Calculated properties

LDA run on BaSrPbRuO₆ (#216) (remark: not the ground state) finished: mean atomic volume = 13.9 Å³ per atom
r²SCAN run on Hf₂PdSi₂ (#12) finished: mean atomic volume = 16.5 Å³ per atom
r²SCAN run on LiCr₂IO₆ (#146) finished: mean atomic volume = 10.8 Å³ per atom
HSE06 run on ScIn₃C₃ (#194) finished: mean atomic volume = 15.3 Å³ per atom
LDA run on Sr₄Zn (#139), -1.2% isotropic strain within the (100) plane finished: mean atomic volume = 36.0 Å³ per atom
HSE06 run on VSiP (#129) finished: mean atomic volume = 12.9 Å³ per atom
PBEsol run on MoMnIrGe (#216) (remark: doubtful) finished: mean atomic volume = 13.7 Å³ per atom
r2SCAN+D3(BJ) run on C32H26N2O4 (P-1) (remark: doubtful: the cell isn't fully relaxed) finished: mean atomic volume = 8.6 Å³ per atom; vs experimental value: volume 8.84 Å³/atom (150 K, diffraction)
PBEsol run on SbB₂NAs₂ (#44) finished: mean atomic volume = 14.8 Å³ per atom
LAK run on KBaGeO₃F (#187) finished: mean atomic volume = 21.5 Å³ per atom
r²SCAN run on Sn₂Sb₂Te₃S₂ (#8) finished: mean atomic volume = 31.8 Å³ per atom
PET-OMat-S (machine-learned potential) run on PdCr₂Te₄ (#12) (remark: not the ground state) finished: mean atomic volume = 24.0 Å³ per atom
r2SCAN-L run on Pd4Ag2Hg (Immm) finished: mean atomic volume = 16.7 Å³ per atom
r2SCAN+D3(BJ) run on C₃H₈ClNO₄ (#14), at a pressure of 3 GPa finished: mean atomic volume = 7.9 Å³ per atom; vs experimental value: C3H8ClNO4 (P21/c) at ambient pressure: volume 9.71 Å³/atom (293 K, diffraction)
PET-MAD-S 1.6 (machine-learned potential) run on GaBPAs (#160) finished: mean atomic volume = 16.8 Å³ per atom
HISS run on Mo₄Ag (#87) finished: mean atomic volume = 15.7 Å³ per atom